| Formula | Space group | Case | Method | Remark | Result | measured |
|---|---|---|---|---|---|---|
| InAl5As5Sb | Pm | - | DFT-HSE06 | - | calculated largest energy gap near the Fermi level 1.412 eV; calculated highest occupied to lowest unoccupied eigenvalue gap 1.412 eV | - |
| GaS | R-3m | - | optB86b-vdW | - | calculated largest energy gap near the Fermi level 1.556 eV; calculated highest occupied to lowest unoccupied eigenvalue gap 1.556 eV | GaS (3-layer polytype, R-3m): band gap 2.55 eV (film, room-temperature photoluminescence) |
| Nb2O5 | C2/m | Y-for-Nb substitution, 1 in 8 | DFT-HSE06 | - | calculated largest energy gap near the Fermi level 4.551 eV; calculated highest occupied to lowest unoccupied eigenvalue gap 4.551 eV | undoped Nb2O5 (phase not stated): band gap 3.4 eV (approximate) |
| Sr2ZnO2I2 | C2/m | Se-for-I substitution, 1 in 12 | DFT-HSE06 | - | calculated largest energy gap near the Fermi level 2.845 eV; calculated highest occupied to lowest unoccupied eigenvalue gap 1.209 eV; net spin magnetisation per cell 1 μ_B; maximum local spin moment 0.586 μ_B | - |
| Cs5F4Cl | C2/m | neutral F vacancy (site 1 of 2), 30-atom cell | DFT-HSE06 | - | calculated largest energy gap near the Fermi level 5.141 eV; calculated highest occupied to lowest unoccupied eigenvalue gap 0.558 eV; net spin magnetisation per cell 1 μ_B; maximum local spin moment 0.018 μ_B | - |
| Bi2MnNiO6 | P21/c | neutral Mn-on-Ni antisite, 40-atom cell | HISS | doubtful | calculated largest energy gap near the Fermi level 0.855 eV | - |
| Ga4Al3N7 | Cm | In-for-Ga substitution (site 4 of 4), 1 in 8 | GW (G0W0 from r2SCAN) | - | calculated largest energy gap near the Fermi level 3.843 eV; calculated highest occupied to lowest unoccupied eigenvalue gap 3.843 eV | - |
| LiSrBi | P4/nmm | - | rev-vdW-DF2 | - | calculated largest energy gap near the Fermi level 0.675 eV; calculated highest occupied to lowest unoccupied eigenvalue gap 0.675 eV | - |